First-principles data

We ran HSE06@PBE on natrite (CNa2O3) (+2% biaxial strain in the (010) plane) and found that its theoretical minimum vertical band gap is 5.524 eV.
When GeSi2N4 (Cc) (+2% biaxial strain in the (001) plane) is calculated with HSE06@PBE, the theoretical minimum vertical band gap is 4.546 eV.
We ran HSE06@PBE on a two-dimensional (2D) nanosheet of Al2SSe and found that its theoretical minimum vertical band gap is 3.469 eV.
We ran DFT-LDA on cubic PtSSn (P213, no. 198) (+1.12% shear strain between [110] and [001]) and found that its theoretical minimum vertical band gap is 0.944 eV.
When monoclinic Al2NbO8Ta (Cm, no. 8) (-1.5% biaxial strain in the (001) plane) is calculated with WC, the theoretical minimum vertical band gap is 3.813 eV.
We ran DFT-LDA on trigonal Mo4SSe7 (P3m1, no. 156) (-0.5% biaxial strain in the (0001) plane) and found that its theoretical minimum vertical band gap is 1.149 eV.
In the lab, PbS0.5Se0.5 (alloy, Fm-3m) shows a band gap of 0.33 eV (300 K). When rhombohedral Pb2SSe (R-3m, no. 166) is calculated with DFT-LDA, the theoretical minimum vertical band gap is 0.252 eV.
When zinc-blende SiSn is calculated with GGA-PBEsol, the theoretical minimum vertical band gap is 0.629 eV.
When rhombohedral CdCs2O6Se2 (R-3m, no. 166) is calculated with HSE06@PBE, the theoretical minimum vertical band gap is 5.520 eV.
When cubic BaO6SnSrZr (F-43m, no. 216) (+3% uniaxial strain along [001]) is calculated with HSE06@PBE, the theoretical minimum vertical band gap is 5.936 eV.
We ran HSE06@PBE on WMo3S3Te5 (Pm) (+1.6% biaxial strain in the (001) plane, other dimensions held) and found that its theoretical minimum vertical band gap is 1.303 eV.
When hexagonal Hf3N8Si3 (P-6, no. 174) (on the lattice of Ge3Si3N8) is calculated with HSEsol, the theoretical minimum vertical band gap is 2.164 eV.
Experimentally, As2Se3 (phase not stated) has a smallest direct gap of 2.0 eV (single crystal, 300 K, optical absorption). When monoclinic As2Se3 (P21/c, no. 14) is calculated with HSE06@PBE, the theoretical minimum vertical band gap is 1.836 eV.
Experiment gives MoSe4W (alloy, P63/mmc) at ambient pressure a smallest direct gap of 1.56 eV (optical absorption at room temperature). When hexagonal MoSe4W (P-6m2, no. 187) (at 4.5 GPa) is calculated with GW (G0W0@PBE), the theoretical minimum vertical band gap is 1.916 eV.
When cubic Cl6K3La (Fm-3m, no. 225) is calculated with PBE+D3(BJ), the theoretical minimum vertical band gap is 4.511 eV.
We ran GGA-PBE on Zr2N2ClBr (Pmm2) and found that its theoretical minimum vertical band gap is 1.825 eV.